* Ti$_2$NbTa$_2$C$_5$ (R3m): r²SCAN density of electronic states g(E) within roughly 0.2 eV on either side of the Fermi level 0.285 states/eV per atom
* Na2Mg2CS (P4mm): PET-MAD-S 1.6 (machine-learned potential) arithmetic mean of the Voigt and Reuss shear moduli 27.20 GPa, VRH-averaged elastic modulus E 67.80 GPa, single-crystal elastic constant C11 120.0 GPa, single-crystal elastic constant C12 1.18 GPa, single-crystal elastic constant C13 22.09 GPa, single-crystal elastic constant C33 73.62 GPa
* NaSr$_2$SiI (P4mm), uniaxial strain ∥ [001]: +2%: PBEsol a 6.073 Å, c-axis lattice parameter 5.802 Å, volumetric mass density 2.741 g/cm3, mean NN distance 3.035 Å, shortest Sr–X distance (X in the first shell) 3.059 Å, maximum first-shell Sr–neighbour separation r$_{max}$ 3.411 Å
* Au$_3$In$_2$Sn (C2/m): PW91 density of electronic states g(E) within roughly 0.2 eV on either side of the Fermi level 0.287 states/eV per atom
* MnFePt$_6$ (P4/mmm), biaxial ε$_∥$ = +1.5%, (100) plane: WC magnetic moment 1.1 μB per atom
* MoOS (F-43m): PBE magnetic moment 0.7 μB per atom
* wurtzite indium phosphide: Vashishta (force field) volume per atom 26 Å^3/atom [measured: InP (F-43m): volume = 25.41 Å³/atom (diffraction)]
* CoNi$_3$V$_8$ (Pm$\bar{3}$m): revPBE density of electronic states g(E) within roughly 0.4 eV on either side of the Fermi level 1.723 states/eV per atom, spin polarization near E$_F$ 4.15 %, maximum spin magnetic moment on a single atom 0.374 μ_B
* Fe$_4$Co$_4$CN (P4/mmm): PBEsol (remark: doubtful) maximum spin magnetic moment on a single atom 1.985 μ_B
* ZrSSe, free-standing 2D crystal: WC hole conductivity effective mass (directional harmonic mean) 0.192 mₑ
* PbSiGe$_2$ (P$\bar{4}$m2), uniaxial strain ∥ [110]: -1%: PBEsol density of electronic states g(E) within roughly 0.4 eV on either side of the Fermi level 0.150 states/eV per atom, E(ε) − E(0) 0.526 meV per atom, σ (uniaxial, tension positive) -0.607 GPa
* GeSi$_3$ (P3m1): PBEsol volume per atom 21 Å^3/atom
* B1 scandium nitride: r²SCAN volume per atom 11 Å^3/atom [measured: volume = 11.46 Å³/atom (diffraction)]
* Mg2Cd3S4Te (I-4m2): PET-OMat-S (machine-learned potential) ΔH$_f$ -0.9 eV atom⁻¹
* BN (boron nitride) (F$\bar{4}$3m): revPBE+D3(BJ) calculated direct gap E$_g$,dir 8.829 eV [measured: BN (hexagonal (layered), P63/mmc): smallest direct gap = 6.42 eV (film, 300 K, photocurrent excitation spectroscopy)]
* Ta$_2$Nb$_2$AsP$_3$ (Cm): r²SCAN (remark: doubtful: it includes the strain energy of another functional's geometry) ΔH$_f$ -0.9 eV atom⁻¹